DFT results

chalcopyrite silver thioaluminate, V$_{\mathrm{Al}}^{0}$, supercell size: 40 atoms; TM (remark: doubtful: the moment doesn't fit the electron count, so bands are partly filled on this k-mesh); calculated width of the largest electronic gap close to E$_F$ 1.984 eV; calculated E$_{LUMO}$ − E$_{HOMO}$ 0.000 eV; vs observed: undoped AgAlS2 (I-42d): band gap 3.13 eV (single crystal, room-temperature gap)
Ruddlesden–Popper Sr$_3$Ti$_2$O$_7$ (#139), Lu$_{\mathrm{Sr}}$ (12-fold site), substituted fraction x = 1/6; B1WC (remark: doubtful); calculated width of the largest electronic gap close to E$_F$ 3.053 eV; M$_{tot}$ per cell 0.000 μ_B; largest atomic spin magnetic moment 0.000 μ_B; vs observed: undoped Sr3Ti2O7 (layered perovskite, I4/mmm): band gap 3.2 eV
MgPt3O6 (Cmmm); GW (G₀W₀@PBEsol); calculated width of the largest electronic gap close to E$_F$ 1.177 eV; calculated E$_{LUMO}$ − E$_{HOMO}$ 1.177 eV
Ga$_2$Al$_3$As$_4$Sb (#44), V$_{\mathrm{Al}}^{0}$ (site 1 of 3), supercell size: 30 atoms; HSE06; calculated width of the largest electronic gap close to E$_F$ 1.097 eV; calculated E$_{LUMO}$ − E$_{HOMO}$ 0.000 eV
copper aluminium ditelluride (#122), Hf$_{\mathrm{Al}}$, with 25% hafnium; MS0; calculated width of the largest electronic gap close to E$_F$ 0.815 eV; calculated E$_{LUMO}$ − E$_{HOMO}$ 0.000 eV; vs observed: undoped CuAlTe2 (I-42d): band gap 2.06 eV (approximate)
magnesium indium selenide (#82); HSE06; calculated width of the largest electronic gap close to E$_F$ 2.316 eV; calculated E$_{LUMO}$ − E$_{HOMO}$ 2.316 eV
delafossite copper aluminum dioxide (#166), Re$_{\mathrm{Cu}}$, substituted fraction x = 1/16; TASK; calculated width of the largest electronic gap close to E$_F$ 0.847 eV; calculated E$_{LUMO}$ − E$_{HOMO}$ 0.213 eV
CuAlSeTe (#24), S$_{\mathrm{Se}}$, substituted fraction x = 1/8; DD-r2SCANH; calculated width of the largest electronic gap close to E$_F$ 1.981 eV; calculated E$_{LUMO}$ − E$_{HOMO}$ 1.981 eV